DFT-r2SCAN run on zinc indium selenide (space group No. 111) finished: mean atomic volume = 27.3 A^3/atom [observed: ZnIn2Se4 (I-4): volume = 26.60 Å³/atom (diffraction)]
PET-OMat-S (machine-learned potential) run on Cd4 Mg1 S2 Te6 Zn3 (space group No. 8) finished: mean atomic volume = 30.8 A^3/atom
DFT-r2SCAN run on Al1 Ga1 In1 N3 (space group No. 9) finished: mean atomic volume = 12.3 A^3/atom
DFT-r2SCAN run on Ca2 Ir1 N2 Pt1 (space group No. 47) finished: mean atomic volume = 16.8 A^3/atom
PET-MAD-S 1.6 (machine-learned potential) run on Br1 F2 Na1 Sn1 (space group No. 11) finished: mean atomic volume = 20.7 A^3/atom
SevenNet-l3i5 (machine-learned potential) run on Ba1 Ge2 Ni1 Sn1 (space group No. 42) finished: mean atomic volume = 22.7 A^3/atom
DFT-PBEsol run on As1 Cu2 S1 Se2 (space group No. 36) finished: mean atomic volume = 21.3 A^3/atom
DFT-PBEsol run on Mg1 S1 Te5 Zn5 (space group No. 6) finished: mean atomic volume = 27.1 A^3/atom
SevenNet-l3i5 (machine-learned potential) run on Hf1 Mg3 Mn1 N6 Ti1 (space group No. 5) finished: mean atomic volume = 10.2 A^3/atom
MACE-MPA-0 (machine-learned potential) run on Cu1 N2 Na5 (space group No. 139) finished: mean atomic volume = 23.5 A^3/atom
DFT-HSE06 run on As3 In5 P2 (space group No. 119) finished: mean atomic volume = 27.3 A^3/atom
SevenNet-0 (machine-learned potential) run on Ni2 Pt3 Ru1 (space group No. 38) finished: mean atomic volume = 13.9 A^3/atom